DFT results

According to r2SCAN+rVV10, α-tetrathiafulvalene (C₆H₄S₄) has a volume of 13.5 Å³ per atom. Experiment gives C6H4S4 (P21/c) a volume of 14.38 Å³/atom (290 K, diffraction).

According to hybrid DFT (HSE06), SrCaO2 in R-3m (-1% biaxial strain in the (0001) plane) has a volume of 15.3 Å³ per atom.

At the PET-OMat-S (machine-learned potential) level, AgAu₃In in P1̄ shows a volume of 20.0 Å³ per atom.

According to DFT (r2SCAN), AgC₂N₃ in Cmcm (-1% uniaxial strain along [001]) has a volume of 14.3 Å³ per atom. As measured, unstrained AgC2N3 (Pnma) has a volume of 14.53 Å³/atom (diffraction).